Calculated properties

RbYSSe (space group R3m) by r2SCAN (remark: without LO-TO splitting) -> highest zone-center phonon 256 cm-1
CSe (space group Pnma) by Hartree-Fock -> computed smallest direct gap 10.89 eV
TaNbW2Mo8 (space group P-1), biaxially strained by +1.2% in the (100) plane by PBEsol -> computed band gap 0.0 eV
Zr5In (space group P-62m) by PBEsol -> elastic constant C33 176.8 GPa, elastic constant C44 41.84 GPa, Drude plasma energy (mean over directions) 2.396 eV, Drude plasma energy (in the basal plane) 2.332 eV, Drude plasma energy (along c) 2.519 eV, resistivity times mean free path, ρλ (mean over directions) 21.63 10⁻¹⁶ Ω m²
trigonal BaSi2 (space group P-3m1), at 2 GPa by HSE03 -> computed band gap 0.0 eV [experiment: BaSi2 (Pnma) at ambient pressure: band gap = 1.24 eV (diffuse reflectance)]
ZrAgGa2 (space group P4/mmm) by vdW-DF3-opt1 -> volume 17 Å³/atom
Al4P3As (space group P-4m2), -0.8% uniaxial strain along [100] by PET-OMat-S (machine-learned potential) -> mean lattice thermal conductivity at 300 K 43.26 W/(m K), lattice thermal conductivity across the c axis at 300 K 49.29 W/(m K), lattice thermal conductivity along the c axis at 300 K 31.20 W/(m K), mean lattice thermal conductivity at 300 K with a single isotope of each element 43.26 W/(m K)
CaO, +1.5% shear, axes [110] and [001] by HSE06 -> computed band gap 5.2 eV [experiment: unstrained CaO (Fm-3m): band gap = 7.0 eV]